Simulation summary

At the DFT (r2SCAN) level, a sheet of WSeTe (space group P6₃mc) (3 ML) (remark: doubtful) shows an ionization energy of 5.49 eV. According to HSE06@PBE, the (112̄0) facet of hexagonal Y₂O₃ (space group P3̄m1) (11.0 Å slab) has an ionization energy of 5.54 eV. According to vdW-DF2, the (110) facet of Au₂Cs₂Br₃Cl₃ (space group Fmm2) (16.1 Å slab) (remark: doubtful: the k-mesh, or the interpolation on it, may be too coarse) has an ionization energy of 6.69 eV. According to DFT (PBEsol), a sheet of GeSb2Te4 (remark: doubtful) has an ionization energy of 5.16 eV. At the DFT (PBE) level, the (100) facet of GeSiO₄ (space group P4̄2₁m) (4.4 Å slab) shows an ionization energy of 7.88 eV. According to DFT (PBEsol), the (112̄0) facet of AlCoO₃ (space group R3̄) (7.2 Å slab) has an ionization energy of 5.90 eV. According to DFT (PBE), the (001) facet of SnPtS (space group P2₁3) (9.2 Å slab) has an ionization energy of 5.18 eV. According to DFT (PBEsol), the (001) surface of CaWO4 (space group I41/a) (8.6 Å film) has an ionization energy of 7.46 eV. In experiments on the (110) surface of ZnS (F-43m), the ionisation energy is 7.5 eV ((110) face, photoemission). At the DFT-LDA level, the (110) surface of zinc-blende ZnS (space group F-43m) (3.9 Å film) shows an ionization energy of 6.38 eV. According to PW91, the (100) surface of Sc5AlN6 (space group C2/m) (6.7 Å film) has an ionization energy of 3.31 eV. According to optB88-vdW, the (110) facet of fergusonite NbYO₄ (space group C2/c) (14.4 Å slab) has an ionization energy of 5.60 eV. At the PBEsol+D3 level, the (112̄0) facet of AlIn₂PAs₂ (space group P3m1) (8.4 Å slab) shows an ionization energy of 5.15 eV.